Computed values

Compound; Symmetry; Case; Theory; Remark; Result; observed
ZnO2; Pa-3; Al substituting for Zn, 1 in 16; r2SCAN+D4; -; "computed largest gap near EF 2.007 eV; computed HOMO-LUMO gap 0.000 eV"; ZnO2 (Pa-3): band gap = 4.5 eV (nanostructure, optical measurement)
delafossite ScCuO2; R-3m; As substituting for O, 3.85% As; DFT (PBEsol); -; "computed largest gap near EF 1.429 eV; computed HOMO-LUMO gap 0.103 eV"; undoped ScCuO2 (3-layer polytype, R-3m): optical gap = 3.88 eV (powder, UV-vis absorption spectra)
ZnAs2 (zinc arsenide); P43212; In substitutional on Zn (InZn), 1/16 substitution; HSE06 hybrid DFT; doubtful: the cell isn't fully relaxed; "computed largest gap near EF 1.509 eV; computed HOMO-LUMO gap 0.000 eV"; undoped ZnAs2 (P21/c): band gap = 0.9 eV (298 K)
chalcopyrite CdGeAs2; -; Si substitutional on As (SiAs), 1/16 substitution; HSE06 hybrid DFT; -; "computed largest gap near EF 0.391 eV; computed HOMO-LUMO gap 0.000 eV"; undoped CdGeAs2 (I-42d): band gap = 0.53 eV (0 K)
GdTl9Te6 (gadolinium thallium telluride); I4/m; Hg substitutional on Tl (HgTl) (9-fold site), 1/18 substitution; HSE06+SOC; -; "computed largest gap near EF 0.397 eV; total spin moment ms of the cell 12.98 μB; largest local spin magnetic moment μ_spin 6.851 μB; magnitude of the largest atomic orbital magnetic moment 0.013 μB"; -
K3NiO2; P42/mnm; -; PBE0; -; "computed largest gap near EF 3.442 eV; computed HOMO-LUMO gap 3.442 eV; largest local spin magnetic moment μ_spin 0.933 μB"; -
Hf3SiO8; P-43m; neutral O vacancy defect (VO) (4-fold site), 48-atom simulation cell; DFT (PBEsol); -; "computed largest gap near EF 2.447 eV; computed HOMO-LUMO gap 2.447 eV"; -
cassiterite (SnO2); -; As substitutional on O (AsO), dopant: As, 3.12%; r2SCAN+D3(BJ); -; "computed largest gap near EF 0.496 eV; computed HOMO-LUMO gap 0.496 eV"; undoped SnO2 (rutile, P42/mnm): band gap = 3.6 eV (single crystal)
Rb2Mg3GeP4; C222; neutral He in an interstitial position (He_i), 30-atom simulation cell; DD-RSH-CAM; -; "computed largest gap near EF 2.000 eV; computed HOMO-LUMO gap 2.000 eV"; -
Pb5Cd2Se2Te5; Cm; S substitutional on Te (STe) (site 4 of 5), 1/15 substitution; DFT (PBEsol); -; "computed largest gap near EF 0.321 eV; computed HOMO-LUMO gap 0.321 eV"; -
Y2ScIn3Se6 (yttrium scandium indium selenide); C2/m; Gd substitutional on Y (GdY), 1/6 substitution; HSE06 hybrid DFT; -; "computed largest gap near EF 1.021 eV; total spin moment ms of the cell 7 μB; largest local spin magnetic moment μ_spin 7.040 μB"; -
open-framework Si (Si24); Cmcm; Te substituting for Si (site 2 of 3), 1 in 36; HSE06 hybrid DFT; -; "computed largest gap near EF 0.681 eV; computed HOMO-LUMO gap 0.000 eV; largest local spin magnetic moment μ_spin 0.000 μB"; undoped Si (open-framework Si24, Cmcm): band gap = 1.3 eV (quasidirect)
ZrSn3S8 (zirconium tin sulfide); P3m1; Al substitutional on Sn (AlSn) (site 1 of 3), 1/9 substitution; HSE06+D3(BJ); -; "computed largest gap near EF 1.330 eV; computed HOMO-LUMO gap 0.000 eV"; -
Mg5ZnO6 (magnesium zinc oxide); P4/mmm; In substitutional on Zn (InZn), 1/4 substitution; r2SCAN+D4; -; "computed largest gap near EF 2.992 eV; computed HOMO-LUMO gap 0.000 eV"; -
K2NaCoN6O12; Fm-3; neutral K vacancy defect (VK), 44-atom simulation cell; sX-LDA; -; "computed largest gap near EF 3.722 eV; computed HOMO-LUMO gap 0.000 eV; total spin moment ms of the cell 1 μB; largest local spin magnetic moment μ_spin 0.325 μB"; -
SnZnSSe; -; sheet; HISS; -; "computed largest gap near EF 2.751 eV; computed HOMO-LUMO gap 2.751 eV"; -
CdO (cadmium oxide); Pmmn; neutral Cd self-interstitial (Cd_i), 24-atom simulation cell; HLE17; -; "computed largest gap near EF 0.460 eV; computed HOMO-LUMO gap 0.000 eV"; undoped CdO (Fm-3m): optical gap = 2.5 eV
HgWO4 (mercury tungsten oxide); C2/c; S substitutional on O (SO) (4-fold site), 1/16 substitution; HSE06 hybrid DFT; -; "computed largest gap near EF 3.252 eV; computed HOMO-LUMO gap 3.252 eV"; -
Pb7S3Se4; C2/m; neutral S vacancy defect (VS) (site 2 of 2), 28-atom simulation cell; LAK; -; "computed largest gap near EF 0.632 eV; computed HOMO-LUMO gap 0.632 eV"; -
palmierite-type Ba3V2O8; -; Ca substitutional on Ba (Ca_Ba) (6-fold site), dopant: Ca, 16.7%; HISS; -; "computed largest gap near EF 6.323 eV; computed HOMO-LUMO gap 6.323 eV"; undoped Ba3V2O8 (R-3m): band gap = 3.8 eV (powder, diffuse reflectance)
monoclinic NaOH; P21/m; -; WC; -; "computed largest gap near EF 3.065 eV; computed HOMO-LUMO gap 3.065 eV"; -
KCdN3O6; R3; Sr substitutional on K (SrK), 1/4 substitution; DFT-LDA; -; "computed largest gap near EF 1.835 eV; computed HOMO-LUMO gap 0.000 eV"; -
ordered In0.6Ga0.4P0.4Sb0.6; C2; Pb substitutional on In (PbIn) (site 1 of 2), 1/9 substitution; r2SCAN meta-GGA; -; "computed largest gap near EF 0.323 eV; computed HOMO-LUMO gap 0.000 eV"; -
lime (CaO); -; -; HSE06 hybrid DFT; -; "computed largest gap near EF 5.312 eV; computed HOMO-LUMO gap 5.312 eV"; band gap = 7.0 eV